Calculated properties

DFT (PBE) gives Co₄NiCu (space group No. 8) a crystal density of 8.970 g/cm³, a mean nearest-neighbour distance of 2.448 Å, an a-axis length of 9.180 Å, a cell parameter along the b axis of 2.511 Å, a c of 5.955 Å and a β angle of the conventional unit cell of 105.1 degrees.
DFT (PBEsol) gives Li₃Mg₅ (space group No. 229) a crystal density of 1.434 g/cm³, a mean nearest-neighbour distance of 2.991 Å, an a-axis length of 6.908 Å, a mean Li–neighbor distance (8 nearest neighbors) of 2.991 Å and a mean Mg–neighbor distance (8 nearest neighbors) of 2.991 Å.
DFT (PBE) predicts that Se₇S (space group No. 139) has a crystal density of 5.510 g/cm³, a mean nearest-neighbour distance of 2.783 Å, an a-axis length of 7.958 Å, a c of 5.567 Å, a mean S–neighbor distance (6 nearest neighbors) of 2.798 Å and a mean Se–neighbor distance (6 nearest neighbors) of 2.804 Å.
DFT (PBE) predicts that Cu2Se3S (space group Pm) has a crystal density of 5.703 g/cm³, a mean nearest-neighbour distance of 2.357 Å, an a-axis length of 4.972 Å, a cell parameter along the b axis of 3.757 Å, a c of 6.174 Å and a β angle of the conventional unit cell of 90.07 degrees.
DFT (PBE) gives InGaSc₂O₆ (space group No. 146) a crystal density of 5.216 g/cm³, a mean nearest-neighbour distance of 2.038 Å, an a-axis length of 5.330 Å, a c of 14.38 Å and a mean Sc–neighbor distance (6 nearest neighbors) of 2.143 Å.
DFT (PBEsol) gives B₆AlInP₄As₄ (space group No. 1) a crystal density of 4.379 g/cm³, a mean nearest-neighbour distance of 2.061 Å, an a-axis length of 5.989 Å, a cell parameter along the b axis of 6.749 Å, a c of 7.095 Å and a mean Al–neighbor distance (4 nearest neighbors) of 2.358 Å.
DFT (PBE) gives SiGeO₄ (space group No. 14) a crystal density of 5.143 g/cm³, a mean nearest-neighbour distance of 1.797 Å, an a-axis length of 5.169 Å, a cell parameter along the b axis of 4.368 Å, a c of 5.168 Å and a β angle of the conventional unit cell of 114.3 degrees.
DFT (PBE) predicts that LaYRe₄Si₂C₂ (space group No. 38) has a crystal density of 10.83 g/cm³, a mean nearest-neighbour distance of 2.229 Å, an a-axis length of 7.334 Å, a cell parameter along the b axis of 4.013 Å, a c of 10.97 Å and a mean Y–neighbor distance (4 nearest neighbors) of 2.714 Å.
DFT (PBE) predicts that Li₄GeS₃O (space group No. 36) has a crystal density of 2.375 g/cm³, a mean nearest-neighbour distance of 2.065 Å, an a-axis length of 9.503 Å, a cell parameter along the b axis of 8.784 Å, a c of 7.122 Å and a mean O–neighbor distance (5 nearest neighbors) of 2.014 Å.
DFT (PBE) predicts that Mo₃Ni₂ (space group No. 12) has a crystal density of 9.800 g/cm³, a mean nearest-neighbour distance of 2.553 Å, an a-axis length of 12.54 Å, a cell parameter along the b axis of 4.283 Å, a c of 2.607 Å and a β angle of the conventional unit cell of 101.3 degrees.
r2SCAN meta-GGA gives Sn₃WO₈ (space group No. 71) a crystal density of 7.669 g/cm³, a mean nearest-neighbour distance of 2.021 Å, an a-axis length of 6.509 Å, a cell parameter along the b axis of 6.657 Å, a c of 6.675 Å and a mean Sn–neighbor distance (6 nearest neighbors) of 2.086 Å.
r2SCAN meta-GGA predicts that Mg₆CdHgF₁₆ (space group No. 12) has a crystal density of 4.411 g/cm³, a mean nearest-neighbour distance of 1.997 Å, an a-axis length of 9.400 Å, a cell parameter along the b axis of 6.242 Å, a c of 10.81 Å and a β angle of the conventional unit cell of 115.2 degrees.
Experiment gives RbNa2BO3 (Pmmn) a = 5.68 Å (single crystal, four-circle single-crystal diffraction, on the paper's own axes). DFT (PBE) predicts that RbNa₂BO₃ (space group No. 59) has a crystal density of 3.154 g/cm³, a mean nearest-neighbour distance of 1.886 Å, an a-axis length of 5.741 Å, a cell parameter along the b axis of 6.197 Å, a c of 5.632 Å and a mean Rb–neighbor distance (24 nearest neighbors) of 3.329 Å.
r2SCAN meta-GGA gives Ga₆As₂PSb₃ (space group No. 157) a crystal density of 5.274 g/cm³, a mean nearest-neighbour distance of 2.473 Å, an a-axis length of 7.162 Å, a c of 6.836 Å, a mean As–neighbor distance (4 nearest neighbors) of 2.517 Å and a mean P–neighbor distance (4 nearest neighbors) of 2.424 Å.
DFT (PBE) predicts that B₄AlSb₂As₃ (space group No. 44) has a crystal density of 5.101 g/cm³, a mean nearest-neighbour distance of 2.182 Å, an a-axis length of 3.659 Å, a cell parameter along the b axis of 18.40 Å, a c of 5.208 Å and a mean Sb–neighbor distance (3 nearest neighbors) of 2.275 Å.
DFT (PBE) gives Pb₂GeSi₃N₈ (space group No. 6) a crystal density of 6.126 g/cm³, a mean nearest-neighbour distance of 1.820 Å, an a-axis length of 8.083 Å, a cell parameter along the b axis of 3.145 Å, a c of 8.147 Å and a β angle of the conventional unit cell of 116.6 degrees.
DFT (PBEsol) gives ScBiAlGaO6 (space group R3) a crystal density of 6.833 g/cm³, a mean nearest-neighbour distance of 1.980 Å, an a-axis length of 5.299 Å, a c of 13.39 Å, a mean Al–neighbor distance (6 nearest neighbors) of 1.932 Å and a mean Ga–neighbor distance (6 nearest neighbors) of 2.003 Å.
r2SCAN meta-GGA predicts that ZrSnO₄ (space group No. 51) has a crystal density of 3.679 g/cm³, a mean nearest-neighbour distance of 1.978 Å, an a-axis length of 4.014 Å, a cell parameter along the b axis of 6.495 Å, a c of 9.484 Å and a mean Zr–neighbor distance (5 nearest neighbors) of 2.037 Å.
DFT (PBEsol) gives Au₂Ag₅PdIn₂ (space group No. 6) a crystal density of 12.03 g/cm³, a mean nearest-neighbour distance of 2.811 Å, an a-axis length of 5.102 Å, a cell parameter along the b axis of 2.977 Å, a c of 11.65 Å and a β angle of the conventional unit cell of 97.99 degrees.
DFT (PBE) predicts that InGa₃Al₂As₅N (space group No. 8) has a crystal density of 4.777 g/cm³, a mean nearest-neighbour distance of 2.331 Å, an a-axis length of 20.74 Å, a cell parameter along the b axis of 3.967 Å, a c of 6.477 Å and a β angle of the conventional unit cell of 90.33 degrees.
DFT (PBE) predicts that Sr₇Ca (space group No. 225) has a crystal density of 2.556 g/cm³, a mean nearest-neighbour distance of 4.218 Å, an a-axis length of 11.93 Å, a mean Sr–neighbor distance (12 nearest neighbors) of 4.218 Å and a mean Ca–neighbor distance (12 nearest neighbors) of 4.218 Å.
DFT (PBE) gives W₂MoSi₃Ge₃ (space group No. 5) a crystal density of 9.745 g/cm³, a mean nearest-neighbour distance of 2.620 Å, an a-axis length of 4.727 Å, a cell parameter along the b axis of 8.197 Å, a c of 6.735 Å and a β angle of the conventional unit cell of 90.05 degrees.
DFT (PBE) predicts that Sc2GaAlO6 (space group R3) has a crystal density of 4.455 g/cm³, a mean nearest-neighbour distance of 1.954 Å, an a-axis length of 5.165 Å, a c of 13.68 Å, a mean Ga–neighbor distance (6 nearest neighbors) of 2.045 Å and a mean Sc–neighbor distance (6 nearest neighbors) of 2.131 Å.
DFT (PBEsol) predicts that HfMo₂TiO₈ (space group No. 10) has a crystal density of 6.669 g/cm³, a mean nearest-neighbour distance of 1.995 Å, an a-axis length of 4.672 Å, a cell parameter along the b axis of 3.121 Å, a c of 9.327 Å and a β angle of the conventional unit cell of 90.23 degrees.
DFT (PBEsol) predicts that Na₂Li₂ScNbN₄ (space group No. 6) has a crystal density of 3.592 g/cm³, a mean nearest-neighbour distance of 2.081 Å, an a-axis length of 5.612 Å, a cell parameter along the b axis of 3.204 Å, a c of 6.524 Å and a β angle of the conventional unit cell of 90.06 degrees.
PBE+D3(BJ) predicts that Bi₄Sb₄Se₆Te₅S (space group No. 6) has a crystal density of 7.013 g/cm³, a mean nearest-neighbour distance of 2.930 Å, an a-axis length of 7.230 Å, a cell parameter along the b axis of 4.176 Å, a c of 19.50 Å and a β angle of the conventional unit cell of 97.20 degrees.
r2SCAN meta-GGA predicts that Al₄TaNb₃O₁₆ (space group No. 71) has a crystal density of 5.527 g/cm³, a mean nearest-neighbour distance of 1.938 Å, an a-axis length of 6.380 Å, a cell parameter along the b axis of 6.491 Å, a c of 11.95 Å and a mean Nb–neighbor distance (6 nearest neighbors) of 1.980 Å.
r2SCAN meta-GGA gives Sc₂InN₃ (space group No. 71) a crystal density of 5.746 g/cm³, a mean nearest-neighbour distance of 2.244 Å, an a-axis length of 3.238 Å, a cell parameter along the b axis of 4.568 Å, a c of 9.643 Å and a mean Sc–neighbor distance (6 nearest neighbors) of 2.265 Å.
r2SCAN meta-GGA gives CuPdSn8 (space group C222) a crystal density of 7.729 g/cm³, a mean nearest-neighbour distance of 2.781 Å, an a-axis length of 6.399 Å, a cell parameter along the b axis of 11.77 Å, a c of 6.390 Å and a mean Cu–neighbor distance (8 nearest neighbors) of 2.778 Å.
r2SCAN meta-GGA predicts that Y₃AlO₆ (space group No. 36) has a crystal density of 4.959 g/cm³, a mean nearest-neighbour distance of 1.986 Å, an a-axis length of 8.820 Å, a cell parameter along the b axis of 11.05 Å, a c of 5.355 Å and a mean Y–neighbor distance (7 nearest neighbors) of 2.354 Å.
DFT (PBEsol) gives SrCaMg₄ (space group No. 186) a crystal density of 2.146 g/cm³, a mean nearest-neighbour distance of 3.272 Å, an a-axis length of 6.335 Å, a c of 10.02 Å, a mean Ca–neighbor distance (16 nearest neighbors) of 3.714 Å and a mean Sr–neighbor distance (16 nearest neighbors) of 3.714 Å.
r2SCAN meta-GGA predicts that Sn₃Si (space group No. 42) has a crystal density of 4.855 g/cm³, a mean nearest-neighbour distance of 2.632 Å, an a-axis length of 4.437 Å, a cell parameter along the b axis of 11.13 Å, a c of 10.65 Å and a mean Si–neighbor distance (4 nearest neighbors) of 2.633 Å.